Computed values

Crystal	Symmetry	Case	Method	Volume per atom [Å^3/atom]	experiment
CaCN₂	R3̄m	+0.75% (0001) biaxial strain	PBEsol	14.4	unstrained CaCN2 (R-3m): volume 14.54 Å³/atom (diffraction)
B2 ScPt	Pm3̄m	-	PBEsol	17.3	volume 17.48 Å³/atom (diffraction)
rutile SnO₂	P4₂/mnm	-	PBEsol	12.2	volume 11.92 Å³/atom (diffraction)
TiP-type ZrAs	-	at a pressure of 4 GPa	PET-OMat-S (machine-learned potential)	20.0	ZrAs (P63/mmc) at ambient pressure: volume 20.16 Å³/atom (diffraction)
zinc-blende CdS	F4̄3m	+3.6% strain applied along the [111] axis	PBE+D4	25.5	unstrained CdS (F-43m): volume 24.81 Å³/atom (diffraction)
NbTi₃N₄	Cmmm	-	PBE	10.0	-
Ti₂GaC MAX phase	P6₃/mmc	-	LDA	13.0	-
RuIr	P4/mmm	-	PET-OMAD-S (machine-learned potential)	13.7	-
WCo₂Al	P4/mmm	-	SevenNet-0 (machine-learned potential)	12.6	-
CdZnTe₂	P4̄m2	-	PBEsol	31.0	-
NaInSe2	R-3m	-	PBE+rVV10L	24.4	volume 23.79 Å³/atom (diffraction)
CsCl-type CuPd	-	-	optB88-vdW	13.9	volume 13.34 Å³/atom (diffraction)
face-centered cubic Sr	-	-	PBEsol	51.9	volume 56.32 Å³/atom (diffraction)
cubic Rb₂Te	-	-	PBEsol	49.9	-
marcasite-type FeSe₂	-	at a pressure of 4 GPa	PBEsol	15.5	FeSe2 (Pnnm) at ambient pressure: volume 16.51 Å³/atom (148 K, diffraction)
HfZrNb₂N₄	I4̄m2	-	PET-MAD-S 1.6 (machine-learned potential)	11.4	-
YPt2	Fd-3m	-	r²SCAN	18.6	volume 18.34 Å³/atom (diffraction)
C15 LaMg2	Fd-3m	-	r²SCAN	28.3	volume 28.14 Å³/atom (diffraction)
Na	Im-3m	-1% biaxial strain in the (110) plane	EAM (force field)	39.0	unstrained Na (Im-3m): volume 37.71 Å³/atom (5 K, diffraction)
VNb2CN2	P-6m2	-	PBEsol	10.1	-
quartz (SiO₂)	P3₁21	+3% (0001) biaxial strain	PBEsol	13.6	unstrained SiO2 (P3221): volume 12.56 Å³/atom (diffraction)
Ti₂AlN MAX phase	-	-	PET-MAD-S 1.6 (machine-learned potential)	13.2	-
ZrS	P4/nmm	-	rVV10	18.5	volume 19.88 Å³/atom (diffraction)
SnGe₄Pb	I4̄m2	-	PET-OMAD-S (machine-learned potential)	27.6	-
O3-NaRhO₂	R3̄m	-	PBE	11.3	volume 10.75 Å³/atom (diffraction)
TaW₇	Im3̄m	-	PET-OMAD-S (machine-learned potential)	15.9	-
AlB2-type ZrB₂	-	-0.8% (112̄0) biaxial strain	PBEsol	9.9	unstrained ZrB2 (P6/mmm): volume 10.18 Å³/atom (diffraction)
rock-salt NaBr	Fm-3m	at 1.5 GPa	PBEsol+D3(BJ)	23.3	NaBr (Fm-3m) at ambient pressure: volume 26.65 Å³/atom (305 K, diffraction)
GaIn₂	Fm3̄m	-	PBE	27.0	-
δ-TiH2	Fm-3m	-	PBE	7.2	volume 7.25 Å³/atom (diffraction)
BaAlGeH	P3m1	-	PET-MAD-S 1.6 (machine-learned potential)	21.5	volume 21.32 Å³/atom (300 K, diffraction)
InB₂P₃	I4̄m2	-	PET-OMAD-S (machine-learned potential)	15.3	-